{"formula": "tetragonal TlInTe2", "sg": "I4/mcm", "xc": "PBEsol", "average volume per atom [Å³ per atom]": 31, "lab value": "volume = 32.38 Å³/atom (diffraction)"}
{"formula": "cubic Laves phase ZrNi2", "case": "point defect Zr_Ni×, Ni-rich case, periodic cell with 24 atoms", "xc": "MACE-MPA-0 (machine-learned potential)", "formation enthalpy [eV]": 2.5}
{"formula": "Ti2N2ClBr", "case": "point defect V_Ti× (site 2 of 2) in a sheet, 24 atoms/cell", "xc": "PBEsol", "remark": "doubtful", "vacuum work function [eV]": 6.6}
{"formula": "C40 TaSi2(0001) slab", "case": "thickness t = 8.7 Å", "xc": "PBEsol", "density of states within about 0.2 eV of the Fermi energy [states/eV per atom]": 0.767}
{"formula": "rutile HfO2", "sg": "P42/mnm", "xc": "revPBE", "theoretical band-gap energy [eV]": 4.0, "lab value": "HfO2 (monoclinic, P21/c): band gap = 5.8 eV"}
{"formula": "GeSb2SeTe3", "sg": "R3m", "xc": "HSE03", "theoretical minimum vertical band gap [eV]": 0.590}
{"formula": "cubic RbCdF3", "sg": "Pm-3m", "case": "point defect V_Rb×, 40-atom cell, chemical potentials of the pure elements", "xc": "LDA", "remark": "doubtful: it includes the strain energy of another functional's geometry", "formation enthalpy [eV]": 5.8}
{"formula": "NbPt2(001) slab", "sg": "Immm", "case": "thickness t = 16.9 Å", "xc": "PBEsol", "mean nearest-neighbour distance [Å]": 2.772, "geometric slab thickness excluding atomic radii [Å]": 15.34, "shortest interatomic distance [Å]": 2.760}